First-principles data

In experiments on FeS (P4/nmm), a = 3.675, c = 5.03 Å (mackinawite). With PBE+D3(BJ), we obtain for tetragonal ferrous sulfide (FeS) (P4/nmm) a lattice parameter along the a axis of 3.566 Å and a cell parameter along the c axis of 4.863 Å.
With r2SCAN meta-GGA, we obtain for Ga5BP6 (P3m1) a lattice parameter along the a axis of 3.741 Å and a cell parameter along the c axis of 18.63 Å.
When Ti2AlN (P63/mmc) is measured, a = 2.991 Å (hexagonal H phase). Calculations on H-phase Ti2AlN with DFT (PBEsol) yield a lattice parameter along the a axis of 2.965 Å and a cell parameter along the c axis of 13.52 Å.
Calculations on TiIn (P-6m2) with DFT (PBE) yield a lattice parameter along the a axis of 3.096 Å, a cell parameter along the c axis of 4.850 Å, a ρ_calc of 6.710 g/cm³, an average nearest-neighbor distance ⟨dNN⟩ of 3.013 Å and a smallest interatomic separation of 3.013 Å.
With r2SCAN meta-GGA, we obtain for hexagonal SnGe3 (P63mc) a lattice parameter along the a axis of 4.179 Å and a cell parameter along the c axis of 13.69 Å.
With DFT (PBEsol), we obtain for monoclinic Hf2ZrTiO8 (Pm) a lattice parameter along the a axis of 5.323 Å, a b lattice parameter of 3.393 Å and a cell parameter along the c axis of 7.572 Å.
With DFT (PBEsol), we obtain for the Al_Mg defect in orthorhombic MgZnO2 (Pmc21) (1 out of 8) a lattice parameter along the a axis of 3.266 Å, a b lattice parameter of 5.605 Å, a cell parameter along the c axis of 5.186 Å, a mean dopant-site bond length (CN = 4) of 1.803 Å and a ΔV/V (per-atom volumes) of 0.104 %.
With DFT (PBEsol), we obtain for the Bi_Zn defect in monoclinic zinc tungsten oxide (1 out of 4) a lattice parameter along the a axis of 4.804 Å, a b lattice parameter of 5.767 Å, a cell parameter along the c axis of 5.064 Å, a mean dopant-site bond length (CN = 6) of 2.289 Å and a ΔV/V (per-atom volumes) of 6.530 %.
With DFT (PBE), we obtain for S substituting for N (site 2 of 4) in Sn3N4 (P31c) (1 in 16) a lattice parameter along the a axis of 9.412 Å, a cell parameter along the c axis of 6.653 Å, a mean dopant-site bond length (CN = 3) of 2.494 Å and a ΔV/V (per-atom volumes) of 4.673 %.
With DFT (PBE), we obtain for orthorhombic Sn4Ge3Si3 (Imm2) a lattice parameter along the a axis of 4.242 Å, a b lattice parameter of 4.269 Å and a cell parameter along the c axis of 30.32 Å.
With r2SCAN meta-GGA, we obtain for the B_C defect (next to 4 V and 2 W) in orthorhombic WVC2 (Pmm2) (B doping level: 25%) a lattice parameter along the a axis of 2.805 Å, a b lattice parameter of 2.888 Å, a cell parameter along the c axis of 5.003 Å, a mean dopant-site bond length (CN = 6) of 2.182 Å and a ΔV/V (per-atom volumes) of 2.491 %.
Calculations on TaNb2CN2 (P3m1) with DFT (PBE) yield a lattice parameter along the a axis of 2.990 Å and a cell parameter along the c axis of 8.623 Å.
With DFT (PBEsol), we obtain for the Se_N defect in hexagonal HfZrN2 (P-6m2) (Se doping level: 5.56%) a lattice parameter along the a axis of 3.175 Å, a cell parameter along the c axis of 5.494 Å, a mean dopant-site bond length (CN = 6) of 2.464 Å and a ΔV/V (per-atom volumes) of 3.664 %.
With DFT (PBEsol), we obtain for orthorhombic AIS (AgInS2) (Fdd2) (at a (110) biaxial strain of -1%) a lattice parameter along the a axis of 8.122 Å, a b lattice parameter of 8.292 Å and a cell parameter along the c axis of 11.23 Å.
Calculations on Co substituting for Al (6-fold site) in InGaAl2O6 (Cm) (1 in 6) with DFT (PBEsol) yield a lattice parameter along the a axis of 12.40 Å, a b lattice parameter of 3.094 Å, a cell parameter along the c axis of 5.864 Å, a mean dopant-site bond length (CN = 6) of 2.071 Å and a ΔV/V (per-atom volumes) of 1.258 %.
With DFT (PBE), we obtain for the N_O defect (site 4 of 8) in monoclinic MgZn3O4 (Pm) (N doping level: 6.25%) a lattice parameter along the a axis of 5.664 Å, a b lattice parameter of 3.288 Å, a cell parameter along the c axis of 10.59 Å, a mean dopant-site bond length (CN = 4) of 1.963 Å and a ΔV/V (per-atom volumes) of -0.119 %.
Calculations on the Si_Al defect in chalcopyrite copper aluminium diselenide (I-42d) (1 out of 8) with DFT-LDA yield a lattice parameter along the a axis of 5.517 Å, a cell parameter along the c axis of 10.95 Å, a mean dopant-site bond length (CN = 4) of 2.441 Å and a ΔV/V (per-atom volumes) of 0.481 %.
With DFT (PBEsol), we obtain for trigonal CdZnO2 (P3m1) (with -2.4% equibiaxial strain parallel to (0001) in the ordered crystal's frame) a lattice parameter along the a axis of 3.292 Å and a cell parameter along the c axis of 5.759 Å.
Calculations on orthorhombic In2AlAs2Sb (Imm2) with DFT (PBEsol) yield a lattice parameter along the a axis of 4.293 Å, a b lattice parameter of 4.319 Å, a cell parameter along the c axis of 18.28 Å, a ρ_calc of 5.176 g/cm³, an average nearest-neighbor distance ⟨dNN⟩ of 2.595 Å and a mean interatomic distance between aluminum and its 4 nearest neighbouring atoms of 2.579 Å.
Calculations on YIn2Cu3O6 (C2/m) with DFT (PBEsol) yield a lattice parameter along the a axis of 5.839 Å, a b lattice parameter of 10.11 Å, a cell parameter along the c axis of 6.051 Å, a ρ_calc of 5.945 g/cm³, an average nearest-neighbor distance ⟨dNN⟩ of 1.914 Å and a β angle of the conventional unit cell of 108.8 °.
Calculations on InAs (Cmc21) (under +1.2% of biaxial strain in the (11-20) plane) with DFT-LDA yield a lattice parameter along the a axis of 4.193 Å, a b lattice parameter of 7.464 Å and a cell parameter along the c axis of 7.085 Å.
With DFT (PBE), we obtain for triclinic AgZn2InSe4 (P1) a lattice parameter along the a axis of 4.173 Å, a b lattice parameter of 7.264 Å and a cell parameter along the c axis of 7.310 Å.
With PBE+D3(BJ), we obtain for Sn4S5Te3 (Cm) a lattice parameter along the a axis of 25.29 Å, a b lattice parameter of 3.804 Å, a cell parameter along the c axis of 6.605 Å and a β angle of the conventional unit cell of 103.2 °.
Calculations on the Br_Se defect in rhombohedral SrMgSe2 (R-3m) (biaxial ε∥ = -1.5% in (0001) ({111} in cubic indices), 7.14% Br) with DFT (PBEsol) yield a lattice parameter along the a axis of 4.063 Å, a cell parameter along the c axis of 20.54 Å, a mean dopant-site bond length (CN = 6) of 3.050 Å and a ΔV/V (per-atom volumes) of 0.723 %.
Calculations on the C_O defect in spinel tricobalt tetraoxide (C doping level: 12.5%) with DFT (PBE) (remark: doubtful: the cells may be in different spin or electronic states, so their differences needn't come from the stated change) yield a lattice parameter along the a axis of 8.087 Å, a mean dopant-site bond length (CN = 4) of 1.878 Å and a ΔV/V (per-atom volumes) of 2.007 %.
Calculations on monoclinic GaAl2N3 (Cm) with DFT (PBEsol) yield a lattice parameter along the a axis of 16.28 Å, a b lattice parameter of 3.135 Å and a cell parameter along the c axis of 5.061 Å.
With DFT (PBE), we obtain for orthorhombic W3MoO12 (Pmm2) a lattice parameter along the a axis of 5.342 Å, a b lattice parameter of 10.69 Å and a cell parameter along the c axis of 4.030 Å.
With r2SCAN meta-GGA, we obtain for MgCd2C3N6 (C2/m) a lattice parameter along the a axis of 5.984 Å, a b lattice parameter of 10.36 Å, a cell parameter along the c axis of 5.201 Å, a ρ_calc of 4.110 g/cm³, an average nearest-neighbor distance ⟨dNN⟩ of 1.501 Å and a β angle of the conventional unit cell of 112.3 °.
With r2SCAN meta-GGA, we obtain for the N_O defect in trigonal ThHf2O6 (P-31m) (N doping level: 5.56%) a lattice parameter along the a axis of 5.458 Å, a cell parameter along the c axis of 4.955 Å, a mean dopant-site bond length (CN = 3) of 2.248 Å and a ΔV/V (per-atom volumes) of 0.706 %.
Calculations on the C_N defect (site 3 of 6) in trigonal InGaN2 (P3m1) (1 out of 18) with DFT (PBEsol) yield a lattice parameter along the a axis of 3.354 Å, a cell parameter along the c axis of 16.57 Å, a mean dopant-site bond length (CN = 4) of 2.053 Å and a ΔV/V (per-atom volumes) of 0.417 %.
With r2SCAN meta-GGA, we obtain for monoclinic In3GaP4 (Pm) a lattice parameter along the a axis of 6.721 Å, a b lattice parameter of 4.082 Å, a cell parameter along the c axis of 7.088 Å, a ρ_calc of 4.595 g/cm³, an average nearest-neighbor distance ⟨dNN⟩ of 2.461 Å and a β angle of the conventional unit cell of 90.01 °.
As measured, LaMn2Si2 (I4/mmm) has a = 4.116, c = 10.615 Å (295 K, powder X-ray diffraction). With DFT (PBE), we obtain for tetragonal LaMn2Si2 (I4/mmm) a lattice parameter along the a axis of 4.010 Å, a cell parameter along the c axis of 10.63 Å, a ρ_calc of 5.924 g/cm³, an average nearest-neighbor distance ⟨dNN⟩ of 2.537 Å and a smallest interatomic separation of 2.385 Å.